## Pb<sub>7</sub>S<sub>6</sub>Se in C2/m
GGA-PBE results
shear modulus (Hill average): 29.60 GPa
Young's modulus (Hill average): 74.58 GPa
Poisson's ratio (Hill average): 0.260
longitudinal speed of sound in a polycrystal: 3.507 km/s
transverse speed of sound in a polycrystal: 1.997 km/s

## Ga<sub>4</sub>Se<sub>3</sub>S in P3m1, neutral selenium-site vacancy (site 1 of 3), 32-atom cell
r²SCAN+D3(BJ) results
calculated widest gap near the Fermi level: 0.505 eV
calculated gap between filled and empty levels: 0.505 eV

## TiZr<sub>4</sub>HfN<sub>6</sub> in Cm, oxygen-on-nitrogen substitution (site 3 of 6), 1 in 18
r²SCAN results
lattice constant a: 12.15 Å
lattice constant b: 3.141 Å
lattice constant c: 7.689 Å
mean distance from the doped site to its 6 nearest neighbours: 2.322 Å
change in volume per atom: 0.079 %

## La<sub>4</sub>P<sub>3</sub>N in Pm-3m
GGA-PBE results
bulk modulus: 77 GPa

## β-trisilicon tetranitride, sulfur-on-nitrogen substitution (site 2 of 2), 1 in 16
GGA-PBEsol results
lattice constant a: 7.754 Å
lattice constant c: 2.946 Å
mean distance from the doped site to its 3 nearest neighbours: 2.152 Å
change in volume per atom: 4.569 %

## ZnYAsO in P4/nmm, (1 0 0) face, 4.0 Å film
LDA results
calculated band gap: 0.94 eV
experiment: bulk ZnYAsO (P4/nmm): band gap = 1.9 eV (optical)

## Ge<sub>4</sub>Si in C2/m, neutral germanium-site vacancy (site 2 of 4), 30-atom cell
GGA-PBEsol results
mean outward shift of the defect site's first shell of neighbours: -0.582 Å
largest shift of a host atom: 2.022 Å

## zinc-blende SiGe in F-43m
rev-vdW-DF2 results
volume: 22.0 Å³/atom

## Mg2Pb in Fm-3m, (111) surface, 12.0 Å film
GGA-PBE results
work function: 3.40 eV

## PdNb2S6 in C2/m, sheet, 2 layers
r²SCAN+D3(BJ) results
cleavage energy: 0.47 J/m2

## Ni<sub>3</sub>LiNa<sub>2</sub>O<sub>6</sub> in P-1, (0 0 1) face, 12.4 Å film
PET-OMat-S (machine-learned potential) results
surface energy: 0.58 J/m2

## Hf<sub>2</sub>SSe<sub>3</sub> in P3m1, neutral selenium-site vacancy (site 1 of 6), 36-atom cell, from the pure elements
MACE-MPA-0+D3(BJ) (machine-learned potential) results
formation energy: 3.19 eV

## KO<sub>3</sub>Br in R3m, (11-20) face, 9.1 Å film
r²SCAN results
remark: doubtful: it includes the strain energy of another functional's geometry
surface energy: 0.19 J/m2

## MgSr<sub>2</sub>BaGe<sub>2</sub>O<sub>8</sub> in P-3m1, phosphorus-on-oxygen substitution (2-fold site), 1 in 16
GGA-PBE results
lattice constant a: 5.693 Å
lattice constant c: 7.490 Å
mean distance from the doped site to its nearest neighbour: 2.195 Å
change in volume per atom: 4.491 %

## Zn<sub>4</sub>MgO<sub>5</sub> in C2/m, (1 0 0) face, 17.4 Å film
HSEsol results
electron affinity: 4.43 eV
experiment: Zn0.8Mg0.2O (P63mc): electron affinity = 3.7 eV (film, UPS and UV-vis Tauc gap)

## antifluorite diberyllium boride in Fm-3m
r²SCAN+D3(BJ) results
density of states within about 0.2 eV of the Fermi level: 0.236 states/eV per atom
mean Fermi velocity: 10.21 10⁵ m/s

## zinc telluride (ZnTe) in I-4m2, chlorine-on-tellurium substitution, under +1.2% of biaxial strain in the (001) plane, 25% Cl
r²SCAN results
remark: doubtful
net spin moment of the cell: 0.232 μB
largest spin moment on one atom: 0.019 μB

## yttrium orthoniobate (YNbO<sub>4</sub>) in P2/c, (0 0 1) face, 7.9 Å film
PBE0@PBE results
calculated band gap: 6.33 eV
experiment: bulk YNbO4 (C2/c): band gap = 4.1 eV (powder, absorption edge and luminescence excitation)

## GaB5N5P in P3m1, neutral N vacancy (site 1 of 5), 48-atom cell
GGA-PBE results
mean outward shift of the defect site's first shell of neighbours: -0.378 Å
largest shift of a host atom: 1.620 Å

## B<sub>2</sub>AsSb in R3m, (11-20) face, 7.2 Å film
HSE06@PBE results
ionization energy: 5.28 eV

## Ga3SbS4 in I4/mmm, Sn substituting for Sb, 1 in 4
GGA-PBE results
lattice constant a: 5.469 Å
lattice constant c: 10.91 Å
mean distance from the doped site to its 6 nearest neighbours: 2.768 Å
change in volume per atom: -0.205 %

## Ti<sub>2</sub>Te<sub>2</sub>P, atomically thin sheet
GGA-PBEsol results
density of states within about 0.4 eV of the Fermi level: 0.476 states/eV per atom

## CoRhFe<sub>2</sub> in Cmcm, (0 0 1) face, 6.2 Å film
GGA-PBE results
work function: 4.79 eV

## alpha-anhydrous cadmium sulfate, (1 0 0) face, 9.8 Å film
GGA-PBEsol results
ionization energy: 7.65 eV